Calculated properties

Q: What does PBEsol give for a neutral nickel vacancy (site 1 of 2) in TaNi₆Ga [P-6m2] (24-atom cell, chemical potentials of the pure elements)?
A: The formation energy is 1.77 eV.

Task: estimate the HSE06 result for Zn₂HfO₄(010) surface [Pbam] (9.6 Å thick film).
Answer: electron affinity 2.39 eV

Task: estimate the PBEsol result for Fe₈Al₂Si [C2/m].
Answer: density of states within about 0.4 eV of the Fermi level 0.998 states/eV per atom, spin polarisation near the Fermi level 33.13 % and largest spin moment on one atom 2.053 μB

Task: estimate the HSE06+D3(BJ) result for P substituting for Bi (5-fold site) in BiAt [C2/m] (1 in 12) (remark: doubtful: it includes the strain energy of another functional's geometry).
Answer: substitution energy 1.50 eV

In the lab, GaP (P63mc) shows a band gap of 2.19 eV (nanostructure, film, 10 K, photoluminescence excitation).
Q: What does PBEsol give for wurtzite GaP [P63mc]?
A: The calculated smallest direct gap is 1.298 eV.

Task: estimate the HSE06 result for a neutral carbon vacancy in CsBC₄N₄ [C2/c] (40 atoms per supercell).
Answer: calculated widest gap near the Fermi level 5.251 eV, calculated gap between filled and empty levels 5.251 eV, net spin moment of the cell 2 μB and largest spin moment on one atom 1.165 μB

Task: estimate the PBEsol result for Hf4ZrCo5 [P4/mmm] (remark: doubtful).
Answer: density of states within about 0.2 eV of the Fermi level 1.019 states/eV per atom and spin polarisation near the Fermi level -12.69 %

Task: estimate the LDA result for arsenic replacing silicon (site 2 of 2) in CaSi₃ [I4/mmm] (1-in-48 replacement).
Answer: density of states within about 0.4 eV of the Fermi level 0.331 states/eV per atom

Task: estimate the r2SCAN+D3(BJ)-ATM+SOC result for silver replacing zinc (next to 1 Ca, 1 Pd and 12 Zn) in CaPdZn₁₁ [P-1] (1-in-22 replacement).
Answer: density of states within about 0.4 eV of the Fermi level 0.315 states/eV per atom

Q: What does PBEsol give for Ca₂PN₃(001) surface [Cmce] (11.2 Å thick film)?
A: The surface energy is 1.21 J/m2.

Task: estimate the MACE-MPA-0 (machine-learned potential) result for Mg2HgSe3 [Cc].
Answer: shear modulus (Hill average) 16.28 GPa, Young's modulus (Hill average) 43.37 GPa, Poisson's ratio (Hill average) 0.332, longitudinal speed of sound in a polycrystal 3.695 km/s, transverse speed of sound in a polycrystal 1.854 km/s and elastic Debye temperature 202.9 K

Task: estimate the HISS+SOC result for a sheet of TlCl2Br [Cm] (2 layers) (remark: doubtful).
Answer: electron affinity 5.08 eV

Task: estimate the r2SCAN result for Al substituting for Ga (site 2 of 2) in In5Ga2P7 [R3m] (1 in 6).
Answer: lattice constant a 4.085 Å, lattice constant c 70.28 Å, mean distance from the doped site to its 4 nearest neighbours 2.436 Å and change in volume per atom 0.009 %

Q: What does HSE06 give for Mg12S10TeSe [C2]?
A: The mean distance from Se to its 4 nearest neighbours is 2.559 Å and the mean distance from Te to its 4 nearest neighbours is 2.707 Å.

Q: What does PET-MAD-S 1.6 (machine-learned potential) give for K4Bi3SbS4Se4 [Cm]?
A: The volume is 29.3 Å³/atom.

Task: estimate the HISS result for Ca₄Ir [Pm-3m].
Answer: density of states within about 0.4 eV of the Fermi level 0.487 states/eV per atom

Task: estimate the PBEsol result for a neutral H interstitial in Ti2TaB6 [P-31m] (27-atom cell, from the pure elements).
Answer: formation energy 1.77 eV

Task: estimate the HSE12s result for BaPtAl₂(001) surface [Cmcm] (14.6 Å thick film) (remark: doubtful: it includes the strain energy of another functional's geometry).
Answer: surface energy 0.99 J/m2

Task: estimate the r2SCAN result for a (101) slab of IrAuSn₄ (approx. thickness: 11 Å, orientation: {111} (parent cubic basis), substitution: Ge for outermost Sn).
Answer: work function 4.56 eV

Q: What does HSE12s give for MgAg₈Sn₂(110) surface [C2/m] (11.8 Å thick film)?
A: The calculated band gap is 0.00 eV.

Task: estimate the LDA result for a neutral indium vacancy (site 1 of 4) in In₄Al₄PAs₇ [R3m] (48 atoms per supercell).
Answer: largest spin moment on one atom 0.627 μB

Q: What does r2SCAN+SOC give for Pd₅Te [C2/m]?
A: The density of states within about 0.4 eV of the Fermi level is 0.562 states/eV per atom.

Q: What does PBEsol give for a neutral yttrium-on-scandium antisite defect in Y₂Sc₂BBr₅ [C2/m] (30 atoms per supercell)?
A: The density of states within about 0.4 eV of the Fermi level is 0.392 states/eV per atom.

Q: What does vdW-DF3-opt1 give for Y₂ZrP₃(100) surface [I4/mmm] (3.9 Å thick film) (remark: doubtful: it includes the strain energy of another functional's geometry)?
A: The surface energy is 1.52 J/m2.